{"formula": "Mg2Sn", "sg": "Fm-3m, cubic", "case": "lattice fixed to that of Mg2Ge", "xc": "PBE", "longitudinal speed of sound in a polycrystal [km/s]": 5.521, "transverse speed of sound in a polycrystal [km/s]": 2.843, "elastic Debye temperature [K]": 337.8}
{"formula": "Al3Mn", "sg": "Pm-3m, cubic", "xc": "SevenNet-0 (machine-learned potential)", "longitudinal speed of sound in a polycrystal [km/s]": 5.226, "transverse speed of sound in a polycrystal [km/s]": 2.100, "elastic Debye temperature [K]": 292.9}
{"formula": "wurtzite SiGe", "sg": "P63mc, hexagonal", "xc": "r2SCAN", "longitudinal speed of sound in a polycrystal [km/s]": 6.562, "transverse speed of sound in a polycrystal [km/s]": 4.033, "elastic Debye temperature [K]": 478.1}
{"formula": "AgWO3", "sg": "Pm-3m, cubic", "xc": "PET-MAD-S 1.6 (machine-learned potential)", "longitudinal speed of sound in a polycrystal [km/s]": 6.133, "transverse speed of sound in a polycrystal [km/s]": 3.025, "elastic Debye temperature [K]": 444.4}
{"formula": "rock-salt InN", "sg": "Fm-3m", "xc": "PBEsol", "longitudinal speed of sound in a polycrystal [km/s]": 6.122, "transverse speed of sound in a polycrystal [km/s]": 3.510, "elastic Debye temperature [K]": 499.2, "lab value": "InN (P63mc): Debye temperature = 660 K (calorimetric, fit over narrow temperature range, heat capacity Debye fit)"}
{"formula": "LaB6", "sg": "Pm-3m, cubic", "case": "lattice fixed to that of YB6", "xc": "SevenNet-l3i5 (machine-learned potential)", "longitudinal speed of sound in a polycrystal [km/s]": 8.144, "transverse speed of sound in a polycrystal [km/s]": 4.312, "elastic Debye temperature [K]": 669.3, "lab value": "unstrained LaB6 (Pm-3m): Debye temperature = 710 K (diffraction, x-ray)"}
{"formula": "ScInO3", "sg": "Pm-3m, cubic", "xc": "SevenNet-0 (machine-learned potential)", "longitudinal speed of sound in a polycrystal [km/s]": 5.542, "transverse speed of sound in a polycrystal [km/s]": 2.163, "elastic Debye temperature [K]": 306.1}
{"formula": "CaFeO2", "sg": "P4/mmm", "xc": "PBEsol", "longitudinal speed of sound in a polycrystal [km/s]": 7.165, "transverse speed of sound in a polycrystal [km/s]": 4.244, "elastic Debye temperature [K]": 623.2}
{"formula": "KF", "sg": "Fm-3m", "xc": "PET-OMAD-S (machine-learned potential)", "longitudinal speed of sound in a polycrystal [km/s]": 4.628, "transverse speed of sound in a polycrystal [km/s]": 2.636, "elastic Debye temperature [K]": 328.6, "lab value": "longitudinal speed of sound = 4.63 km/s (NaCl structure, polycrystal, derived from elastic constants and density, VRH average), transverse speed of sound = 2.587 km/s (298 K), Debye temperature = 336 K (calorimetric, low-temperature limit)"}
{"formula": "NiO", "sg": "Fm-3m, cubic", "xc": "rigid-ion Morse (force field)", "remark": "not the ground state", "longitudinal speed of sound in a polycrystal [km/s]": 7.208, "transverse speed of sound in a polycrystal [km/s]": 4.161, "elastic Debye temperature [K]": 656.5, "lab value": "longitudinal speed of sound = 6.58 km/s (298 K), transverse speed of sound = 3.68 km/s (293 K), Debye temperature = 578 K (NaCl type, from elastic constants)"}
{"formula": "PdCd3", "sg": "Pm-3m, cubic", "xc": "CHGNet 0.3.0 (machine-learned potential)", "longitudinal speed of sound in a polycrystal [km/s]": 3.224, "transverse speed of sound in a polycrystal [km/s]": 1.084, "elastic Debye temperature [K]": 136.9}
{"formula": "Ti2Sn3O10", "sg": "P42/mnm, tetragonal", "xc": "PBE", "longitudinal speed of sound in a polycrystal [km/s]": 7.357, "transverse speed of sound in a polycrystal [km/s]": 4.027, "elastic Debye temperature [K]": 587.0}
{"formula": "Al4SbP3", "sg": "P-43m, cubic", "case": "lattice fixed to that of Al4AsP3", "xc": "PET-MAD-S 1.6 (machine-learned potential)", "longitudinal speed of sound in a polycrystal [km/s]": 6.800, "transverse speed of sound in a polycrystal [km/s]": 3.605, "elastic Debye temperature [K]": 434.2}
{"formula": "Sc3AlGe", "sg": "Pm-3m", "xc": "PET-OMat-S (machine-learned potential)", "longitudinal speed of sound in a polycrystal [km/s]": 6.011, "transverse speed of sound in a polycrystal [km/s]": 3.527, "elastic Debye temperature [K]": 396.1}
{"formula": "C15 CaAl2", "sg": "Fd-3m", "xc": "PET-OMat-S (machine-learned potential)", "longitudinal speed of sound in a polycrystal [km/s]": 6.948, "transverse speed of sound in a polycrystal [km/s]": 4.418, "elastic Debye temperature [K]": 520.3}
{"formula": "In2AsSb", "sg": "P-4m2, tetragonal", "xc": "PBEsol", "remark": "doubtful: the k-mesh, or the interpolation on it, may be too coarse", "longitudinal speed of sound in a polycrystal [km/s]": 3.683, "transverse speed of sound in a polycrystal [km/s]": 1.924, "elastic Debye temperature [K]": 203.4}
{"formula": "YN", "sg": "Fm-3m", "case": "on the lattice of ScN", "xc": "PET-OMat-S (machine-learned potential)", "longitudinal speed of sound in a polycrystal [km/s]": 9.226, "transverse speed of sound in a polycrystal [km/s]": 5.046, "elastic Debye temperature [K]": 741.5}
{"formula": "Mg3Sb", "sg": "Pm-3m, cubic", "xc": "PET-OMAD-S (machine-learned potential)", "longitudinal speed of sound in a polycrystal [km/s]": 4.042, "transverse speed of sound in a polycrystal [km/s]": 1.655, "elastic Debye temperature [K]": 197.8}
{"formula": "Ge", "sg": "P43212, tetragonal", "xc": "GFN1-xTB (tight binding)", "longitudinal speed of sound in a polycrystal [km/s]": 4.515, "transverse speed of sound in a polycrystal [km/s]": 2.662, "elastic Debye temperature [K]": 311.7, "lab value": "Ge (Fd-3m): longitudinal speed of sound = 5400 m/s, or 5.4 km/s (low frequency); Ge (cubic, Fd-3m): transverse speed of sound = 3.207 km/s (0 K); Ge (diamond, Fd-3m): Debye temperature = 378 K (0 K)"}
{"formula": "K2AgInBr6", "sg": "Fm-3m, cubic", "xc": "PET-OMAD-S (machine-learned potential)", "longitudinal speed of sound in a polycrystal [km/s]": 3.157, "transverse speed of sound in a polycrystal [km/s]": 1.528, "elastic Debye temperature [K]": 161.6}
{"formula": "L12 YAl3", "xc": "SevenNet-0 (machine-learned potential)", "longitudinal speed of sound in a polycrystal [km/s]": 5.708, "transverse speed of sound in a polycrystal [km/s]": 2.921, "elastic Debye temperature [K]": 362.7}
{"formula": "rock-salt InP", "sg": "Fm-3m", "xc": "PBE", "longitudinal speed of sound in a polycrystal [km/s]": 4.604, "transverse speed of sound in a polycrystal [km/s]": 2.497, "elastic Debye temperature [K]": 299.7, "lab value": "InP (F-43m): longitudinal speed of sound = 5.16 km/s, Debye temperature = 425 K (quoted as acoustic-phonon Debye temperature, approximate); InP (zincblende, F-43m): transverse speed of sound = 3.1 km/s (300 K)"}
{"formula": "PtAu3", "sg": "Pm-3m, cubic", "case": "lattice fixed to that of Ru3Pt", "xc": "rev-vdW-DF2", "longitudinal speed of sound in a polycrystal [km/s]": 4.973, "transverse speed of sound in a polycrystal [km/s]": 1.755, "elastic Debye temperature [K]": 246.7}
{"formula": "rock-salt GeSe", "sg": "Fm-3m", "xc": "WC", "longitudinal speed of sound in a polycrystal [km/s]": 4.798, "transverse speed of sound in a polycrystal [km/s]": 2.915, "elastic Debye temperature [K]": 344.4}